Computed values

Crystal	Space group	Case	measured	Method	Remark	Volume [Å³/atom]
BaAl5	P6/mmm, hexagonal	-	-	DFT (r2SCAN)	-	22.9
In3Al4P3As4	R3m, rhombohedral	-	-	DFT (PBEsol)	-	23.9
Rb2PdF5	P4/mmm, tetragonal	+2.4% equibiaxial strain in (100)	-	DFT (PBEsol)	-	20.0
Ga2Sb	P63/mmc, hexagonal	-	-	DFT (PBEsol)	-	21.3
NbO2F	Cc	-	-	r2SCAN+D3(BJ)	-	14.1
CrFePt2Pd2Cu2	C222, orthorhombic	-	-	r2SCAN+rVV10	not the ground state	13.6
Sc2CS	R3m	+2% biaxial strain in the (0001) plane	-	DFT (PBEsol)	-	15.4
Be5Hf	P6/mmm, hexagonal	-	-	DFT (r2SCAN)	-	10.1
Ti6CSb2	P-62m, hexagonal	-	-	DFT (PBEsol)	-	15.7
CNH6F	R3m, rhombohedral	+0.5% equibiaxial strain in (0001)	-	DFT (LDA)	-	7.6
TiN	R3m, rhombohedral	-	TiN (Fm-3m): volume = 9.49 Å³/atom (diffraction)	DFT (r2SCAN)	-	9.6
RuNi2Cu	P-6m2, hexagonal	uniaxial [1-100] strain of -2.25%	-	DFT (PBEsol)	-	11.4